Calculated properties

With PET-OMat-S (machine-learned potential), we obtain for ordered Hg₀.₈Zn₀.₂Se₀.₂Te₀.₈ (space group No. 160) (-0.5% uniaxial strain along [0001]) a V/N of 34 A^3/atom. With DFT (PBEsol), we obtain for ordered BaMgAl₀.₂₅Ga₀.₇₅ (space group No. 107) (-0.75% uniaxial strain along [110]) a V/N of 30 A^3/atom. With SevenNet-0 (machine-learned potential), we obtain for nickel selenide (Ni₆Se) (space group No. 166) a single-crystal elastic constant C11 of 273.8 GPa, a single-crystal elastic constant C12 of 177.6 GPa, a single-crystal elastic constant C13 of 136.7 GPa, a single-crystal elastic constant C33 of 240.6 GPa and a single-crystal elastic constant C44 of 22.26 GPa. Calculations on tin selenide (SnSe₂) (space group No. 166) with DFT-LDA yield a V/N of 25 A^3/atom. In experiments on SnSe2 (P-3m1), the volume is 25.73 Å³/atom (diffraction).